First-principles data

C$_7$H$_3$ClN$_2$O$_2$ (space group P$\bar{1}$), at 1.5 GPa by HSE06+D3(BJ) → volume per atom 11 Å³/atom [expt.: C7H3ClN2O2 (P-1) at ambient pressure: volume = 12.91 Å³/atom (294 K, diffraction)]
Cd$_5$MgS$_2$Te$_4$ (space group P3m1) by DFT-HSE06 → volume per atom 32 Å³/atom
GaPd$_2$ (space group I4/mcm) by PET-MAD-S 1.6 (machine-learned potential) → volume per atom 15 Å³/atom [expt.: GaPd2 (Pnma): volume = 14.54 Å³/atom (diffraction)]
Al$_4$SSe$_3$ (space group P3m1) by rev-vdW-DF2 → volume per atom 24 Å³/atom
AlIrLu (space group P$\bar{6}$2m), -3.6% biaxial strain in the (0001) plane by TM → volume per atom 18 Å³/atom
Sc$_4$SnTe$_7$ (space group P$\bar{3}$m1) by r²SCAN+rVV10 → volume per atom 31 Å³/atom
NPdSSc (space group P4/mmm) by DFT-PBEsol → volume per atom 14 Å³/atom
MgO$_3$V (space group Cmcm), -1% biaxial strain in the (010) plane by DFT-r2SCAN → volume per atom 14 Å³/atom [expt.: unstrained MgO3V (Cmmm): volume = 13.88 Å³/atom (diffraction)]
ScInAl2N4 (space group C2/m) by DFT-PBEsol → volume per atom 10 Å³/atom
C$_{11}$H$_7$N (space group P2$_1$), +2.25% biaxial strain in the (001) plane by r²SCAN+D4 → volume per atom 10 Å³/atom [expt.: unstrained C11H7N (P21): volume = 10.20 Å³/atom (100 K, diffraction)]
Co$_3$MnPd$_2$ (space group C2/m) by DFT-r2SCAN → volume per atom 13 Å³/atom
ZnP2 (space group Pna21), at 5 GPa by PET-MAD-S 1.6 (machine-learned potential) → volume per atom 19 Å³/atom [expt.: ZnP2 (P41212) at ambient pressure: volume = 19.99 Å³/atom (diffraction)]
Co$_3$Ga$_2$Mn (space group P$\bar{3}$m1), +2.4% uniaxial strain along [1-100] by DFT-PBEsol → volume per atom 11 Å³/atom
delta′-NTi$_2$, -1.2% uniaxial strain along [001] by DFT-r2SCAN → volume per atom 13 Å³/atom [expt.: unstrained NTi2 (I41/amd): volume = 12.58 Å³/atom (diffraction)]
Al$_2$Co$_5$V (space group R$\bar{3}$m) by HISS (remark: doubtful: the run may have ended in a false, metastable or unconverged electronic or spin state) → volume per atom 13 Å³/atom
CoPt2Ni3 (space group Pmmm), at 4 GPa by DFT-r2SCAN → volume per atom 12 Å³/atom
BrOY (space group R$\bar{3}$m) by PET-OMAD-S+D3(BJ) (machine-learned potential) → volume per atom 20 Å³/atom
BaCu2O2 (space group I41/amd) by DFT-PBEsol → volume per atom 16 Å³/atom [expt.: volume = 16.48 Å³/atom (diffraction)]
Y2MnZrS6 (space group R3), spins parallel by DFT-r2SCAN → volume per atom 23 Å³/atom
CrN$_4$TiZr$_2$ (space group R3m) by DFT-HSE06 → volume per atom 10 Å³/atom
WC-type CMo by DFT (LDA) → volume per atom 10 Å³/atom
NbMoIr6 (space group P-6m2) by LAK → volume per atom 15 Å³/atom
F$_2$O$_6$ScSe$_2$Y (space group Pm), +0.8% biaxial strain in the (010) plane by MACE-MPA-0 (machine-learned potential) → volume per atom 16 Å³/atom
CrPZr (space group Pnma) by r²SCAN+rVV10 → volume per atom 15 Å³/atom
Co$_{10}$FeNi (space group Pmm2), at 5 GPa by DFT-HSE06 (remark: doubtful: the cell isn't fully relaxed) → volume per atom 11 Å³/atom
hexagonal Ni$_3$Sn, +1% uniaxial strain along [0001] by MACE-MPA-0 (machine-learned potential) → volume per atom 13 Å³/atom [expt.: unstrained Ni3Sn (P63/mmc): volume = 12.89 Å³/atom (diffraction)]
Br$_8$C$_{10}$ (space group P2$_1$/c) by r²SCAN+D3(BJ) → volume per atom 21 Å³/atom [expt.: Br8C10 (Pbcn): volume = 20.44 Å³/atom (100 K, diffraction)]
L10 NiPt (space group P4/mmm), -1.2% biaxial strain in the (100) plane by DFT (LDA) (remark: doubtful) → volume per atom 12 Å³/atom
VMo2 (space group I4/mmm) by WC → volume per atom 15 Å³/atom
TeSbCl (space group P3m1) by MACE-MPA-0+D3(BJ) (machine-learned potential) → volume per atom 32 Å³/atom
Au$_3$CuNi$_2$Sn$_6$ (space group P$\bar{3}$1m), P-31m order with 33% unlike pairs by MACE-MPA-0 (machine-learned potential) → volume per atom 21 Å³/atom
Pt$_3$Sb$_4$Sr$_2$Zr (space group P$\bar{4}$m2) by AM05 → volume per atom 24 Å³/atom